DFT results

Task: estimate the r²SCAN+rVV10 result for Mo2ZrO8 (P-3m1) (at 4.5 GPa).
Answer: mean electron mass 0.86 electron masses

Task: estimate the PBEsol+DMFT result for CuNi2Se6 (C2/m) (+1% uniaxial strain along [010]).
Answer: theoretical band gap 0.00 eV

Task: estimate the r²SCAN result for Hg2Cd3S5 (Imm2).
Answer: transverse speed of sound in a polycrystal 1.663 km/s and elastic Debye temperature 189.2 K

Q: What does GGA-PBEsol give for CuNiRu (Imm2) (+2.4% uniaxial strain along [010])?
A: The volume is 11.9 Å³ per atom.

Q: What does HSE give for tetragonal perovskite HfSrO3 (-1.5% uniaxial strain along [110]) (remark: doubtful)?
A: The hole mass (harmonic mean over directions) is 1.973 m_e.

Task: estimate the SCAN+rVV10 result for rutile PbO2 (+3% biaxial strain in the (001) plane).
Answer: theoretical band gap 0.00 eV
When unstrained PbO2 (β, P42/mnm) is measured, the optical gap is 1.7 eV.

Task: estimate the HSE result for In6NP4As (P3m1).
Answer: theoretical band gap 0.00 eV

Task: estimate the DFT-LDA result for Zr4HfC4O (I4/mmm).
Answer: density of states within about 0.2 eV of the Fermi level 0.192 states/eV per atom

Task: estimate the rev-vdW-DF2 result for SnS2 (P2_1/c).
Answer: volume 27.0 Å³ per atom

Q: What does revTPSS give for Ag3PO4 (P-43n)?
A: The onset of strong absorption (10 per μm) is 3.630 eV, the reflectance at 589 nm is 14.43 %, the refractive index at 589 nm is 2.206, the extinction coefficient at 589 nm is 0.181, the refractive index at 193 nm is 1.710 and the extinction coefficient at 193 nm is 0.944.
In the lab, it shows a refractive index of 1.975 (cubic H2_1, at 589 nm).

Q: What does MACE-MPA-0 (machine-learned potential) give for AlLiPdSc (F-43m) (on the lattice of ScNiLiAl)?
A: The longitudinal speed of sound in a polycrystal is 6.186 km/s, the transverse speed of sound in a polycrystal is 3.273 km/s and the elastic Debye temperature is 443.4 K.

Task: estimate the SevenNet-0 (machine-learned potential) result for Ru9Pt (P-6m2).
Answer: lowest optical phonon at the zone centre (negative if imaginary) 23.82 cm⁻¹

Task: estimate the GGA-PBEsol result for AlGa3P2SbAs (P1) (at 4 GPa).
Answer: mean electron mass 0.14 electron masses

Task: estimate the SevenNet-l3i5 (machine-learned potential) result for Sn6Ru5Co (C2/m).
Answer: bulk modulus 133 GPa

Q: What does GGA-PBEsol give for Pb2Cd4Se3Te3 (Cm)?
A: The mean electron mass is 0.30 electron masses.

Task: estimate the LAK result for paratellurite (TeO2).
Answer: onset of strong absorption (10 per μm) 3.932 eV, reflectance at 589 nm 15.63 %, refractive index at 589 nm 2.308, extinction coefficient at 589 nm 0.000, refractive index at 193 nm 1.952 and extinction coefficient at 193 nm 1.421
As measured, TeO2 (P41212) has a refractive index of 2.35.

Q: What does HSE06+D3 give for ZrTeFI (Pm)?
A: The volume is 25.4 Å³ per atom.

Q: What does HSE give for Sc4AsSe3 (I4/mmm)?
A: The volume is 20.2 Å³ per atom.

Task: estimate the SevenNet-l3i5 (machine-learned potential) result for CrMoRu2N4 (P-6m2).
Answer: shear modulus (Hill average) 89.90 GPa, Young's modulus (Hill average) 250.8 GPa, elastic constant C11 557.6 GPa, elastic constant C12 360.4 GPa, elastic constant C13 284.7 GPa and elastic constant C33 607.4 GPa

Q: What does HSE06+D3(BJ) give for BaIn2O4 (I4/mmm) (on the lattice of SrIn2O4)?
A: The theoretical smallest direct gap is 2.462 eV.
Experiment gives unstrained BaIn2O4 (monoclinic, P21/c) a band gap of 2.8 eV (powder, diffuse reflectance).

Task: estimate the LAK result for Al3Ga2As4Sb (Imm2) (remark: doubtful).
Answer: mean electron mass 0.12 electron masses

Task: estimate the r²SCAN+D3(BJ) result for 3R-Lu2CCl2 (+2% uniaxial strain along [1-100], other dimensions held).
Answer: mean distance to the nearest neighbour 2.547 Å, shortest distance from C to its first shell of neighbours 2.446 Å and longest distance from C to its first shell of neighbours 2.479 Å

Q: What does PET-OMAD-S (machine-learned potential) give for HgCd3S4 (Amm2) (-0.75% biaxial strain in the (010) plane)?
A: The energy relative to the unstrained cell is 0.762 meV/atom and the mean in-plane stress, positive in tension is -0.614 GPa.

Task: estimate the PET-MAD-S 1.6 (machine-learned potential) result for In3CuAs2Se2 (P-4m2).
Answer: elastic constant C44 34.11 GPa, Poisson's ratio (Hill average) 0.313, longitudinal speed of sound in a polycrystal 3.987 km/s, transverse speed of sound in a polycrystal 2.081 km/s and elastic Debye temperature 232.7 K

Q: What does SevenNet-l3i5 (machine-learned potential) give for Sn6AgAu2 (C2/m)?
A: The volume is 25.1 Å³ per atom.

Task: estimate the r²SCAN result for Cd2SeTe (P4/nmm) (+3% uniaxial strain along [100], other dimensions held).
Answer: mean distance to the nearest neighbour 2.835 Å, shortest distance from Cd to its first shell of neighbours 2.759 Å and longest distance from Cd to its first shell of neighbours 3.230 Å

Q: What does GGA-PBEsol give for L12 Pt3Sn (Pm-3m) (+2% uniaxial strain along [111], other dimensions held)?
A: The density of states within about 0.2 eV of the Fermi level is 0.312 states/eV per atom, the mean Fermi velocity is 2.981 10⁵ m/s, the energy relative to the unstrained cell is 6.202 meV/atom and the uniaxial stress, positive in tension is 6.046 GPa.

Q: What does MS-PBEl give for SnNiMn (F-43m)?
A: The energy of formation is -0.19 eV per atom.

Task: estimate the vdW-DF3-opt2 result for SrPdS2O (Cmcm).
Answer: density of states within about 0.2 eV of the Fermi level 0.470 states/eV per atom

Q: What does r²SCAN+D3(BJ)-ATM give for BiGaPt2Zr2 (I-42d) (+2% biaxial strain in the (110) plane)?
A: The volume is 21.6 Å³ per atom.

Q: What does r²SCAN give for D023 Pd3Mn (+1% biaxial strain in the (100) plane)?
A: The density of states within about 0.2 eV of the Fermi level is 0.710 states/eV per atom, the spin polarisation near the Fermi level is -29.15 %, the largest spin moment on one atom is 4.192 μB, the energy relative to the unstrained cell is 1.329 meV/atom and the mean in-plane stress, positive in tension is 1.303 GPa.
Experimentally, unstrained Pd3Mn (long-period Cu3Au-type superlattice, I4/mmm) has an ordered moment of 4.1 μB (powder, for Mn, neutron diffraction).

Task: estimate the r²SCAN+D3(BJ) result for O (P4_2/mnm) (at 8 GPa).
Answer: volume 11.5 Å³ per atom